Calculated properties

TaNbO₅ (tantalum niobium oxide) [#10], vanadium replacing Ta, site fraction 1/4 | BLYP (remark: doubtful: it includes the strain energy of another functional's geometry) | substitutional energy 2.77 eV
ZrSn₃S₈ (zirconium tin sulfide) [#10], 2D sheet, 2-layer | PBE+D3(BJ) | cleaving energy 0.37 J/m²
Al-Cu compound AlCu₃, (111) thin film, ca. 8 Å thick, outermost aluminum exchanged for antimony | GGA-PBE (remark: doubtful) | vacuum work function 4.41 eV
eta-AuSn₄ [#68] | GGA-PBEsol (remark: doubtful: it includes the strain energy of another functional's geometry) | ΔHf -0.13 eV/atom; vs observed: AuSn4 (Aea2): formation enthalpy -39.5 kJ/mol (solution calorimetry)
boron antimonide [#216], (110) facet, 7.5 Å thick | GGA-PBE | E_surf 1.19 J/m²
hexagonal iron(II) selenide [#194], (112̄0) facet, 5.7 Å thick | GGA-PBE | vacuum work function 4.85 eV; vs observed: FeSe (P4/nmm): work function 5.05 eV (on the (001) face, by laser photoemission, on a cleaved crystal)
ordered Sn₀.₅Ge₀.₅S₀.₅Te₀.₅ [#8], (010) facet, 6.3 Å thick | GGA-PBEsol (remark: doubtful: it includes the strain energy of another functional's geometry) | E_surf 0.40 J/m²
Ni-Au-Sn compound NiAuSn₈ [#21] | r²SCAN | N(E) within ~0.2 eV of EF 0.328 states/eV per atom
hexagonal hafnium diboride, (112̄0) facet, 10.9 Å thick | LDA | vacuum work function 4.47 eV; vs observed: HfB2 (P6/mmm): work function 3.6 eV (298 K)
BeZn₂S₃ (beryllium zinc sulfide) [#156] | rSCAN | calculated direct band gap 3.382 eV
KNi₂Se₂ (potassium nickel selenide) [#139], (100) facet, 3.9 Å thick | SevenNet-0 (machine-learned potential) | E_surf 0.08 J/m²
aluminum [#225] | EAM (force field) | cell volume per atom 16.6 Å^3/atom; vs observed: volume 16.60 Å³/atom (diffraction)